KCuZrS3 in Cmcm by HSE06 → theoretical band-gap energy 1.5 eV; vs observed: band gap = 1.4 eV (powder, diffuse reflectance)
ScSrS2 in R-3m, #166 by r²SCAN → cell volume per atom 22 Å3/atom
LiMoO2 in P-1 by r²SCAN → density ρ 6.09 g/cm3, decomposition energy ΔEd (compound minus competing phases) -16 meV per atom, cohesive energy Ec 5.32 eV atom⁻¹
VMgLiO4 in Imma, #74 by r²SCAN → electronic part of the relative permittivity (εel) 3.58, lowest optic-mode frequency ω_opt,min 170 cm⁻¹, max. Gamma-point phonon frequency (incl. LO/TO splitting) 943 cm⁻¹, in-phase vibration frequency of Li and its periodic replicas 359 cm⁻¹
KPO2F2 in Pnma, #62 by HSE06 → theoretical minimum direct band gap 7.42 eV
orthorhombic ZrCaO3 by r²SCAN → theoretical band-gap energy 4.6 eV
GeBr5Cl in C2, #5 by rev-vdW-DF2 → density ρ 3.46 g/cm3, decomposition energy ΔEd (compound minus competing phases) 107 meV per atom
FeVP in F-43m, #216 by r²SCAN → electronic part of the relative permittivity (εel) 23.89, lowest optic-mode frequency ω_opt,min 306 cm⁻¹, max. Gamma-point phonon frequency (incl. LO/TO splitting) 475 cm⁻¹, average Born effective charge of Fe -7.87 e, largest principal refractive index 4.89
defect chalcopyrite In2CdTe4 by an optimally tuned hybrid (PBE-based) → short-range HFX fraction αSR (tuned) 30.2 %, quadratic spread of the Wannier function used to tune the functional 3.43 Å²
KCsO in F-43m, #216 by r2SCAN+rVV10 → density ρ 4.09 g/cm3, decomposition energy ΔEd (compound minus competing phases) 68 meV per atom, cohesive energy Ec 2.65 eV atom⁻¹
half-Heusler SnPdTi by r2SCAN+rVV10 → total magnetic moment per atom 0.0 Bohr magnetons per atom
Bi4Li3K2 in I4/mmm, #139 by r²SCAN → theoretical band-gap energy 0.0 eV